Calculated properties

- Sn4S5Se3 (space group R3m), -0.8% (0001) biaxial strain: LDA (remark: doubtful: the gap is so narrow that the bands may be inverted) hole mass (harmonic mean over directions) 0.647 m_e
- Nb-W compound NbW3 (space group P4/mmm), applied [100]–[001] shear of +3%: PBEsol mean distance to the nearest neighbour 2.712 Å, shortest distance from W to its first shell of neighbours 2.712 Å, longest distance from W to its first shell of neighbours 2.790 Å
- TiSiO4 (space group P321): PBE electron effective mass 2.02 m_e
- Cs2PdI2F4 (space group C2/m), -1.2% (010) biaxial strain: PBE volume 31.1 Å³/atom
- LaSnAlTiO6 (space group F-43m): r2SCAN volume 11.4 Å³/atom
- MgZnO2 (magnesium zinc oxide) (space group P3m1), +2.4% (0001) biaxial strain: PBE energy relative to the unstrained cell 8.100 meV/atom, mean in-plane stress, positive in tension 4.250 GPa
- NbTiS4 (space group Pmn21): MACE-MPA-0 (machine-learned potential) (remark: doubtful: it relaxed to a cell whose proportions differ from the given one's by over 8%) formation energy -1.03 eV/atom
- BaTaO3 (barium tantalum oxide) (space group Pm-3m), -1% (001) biaxial strain: PBEsol density 9.067 g/cm³, mean distance to the nearest neighbour 2.195 Å, shortest distance from Ta to its first shell of neighbours 2.021 Å, longest distance from Ta to its first shell of neighbours 2.053 Å, strain normal to the (001) plane 0.569 %
- HfCoNiSi2 (space group I-4m2), +1.5% biaxial strain in the (100) plane, other dimensions held: LDA density of states within about 0.2 eV of the Fermi level 0.781 states/eV per atom, largest spin moment on one atom 0.000 μB
- Zr2Pb4C3Ge3 (space group P3m1): PBE volume 23.1 Å³/atom
- Ca-Al compound CaAl2 (space group P6/mmm), P6/mmm symmetry prior to optimization: r2SCAN volume 22.9 Å³/atom [experimental value: CaAl2 (Fd-3m): volume 21.49 Å³/atom (diffraction)]
- Li2AgSb (lithium silver antimonide) (space group Cmcm): LDA lowest optical phonon at the zone centre (negative if imaginary) 27.83 cm⁻¹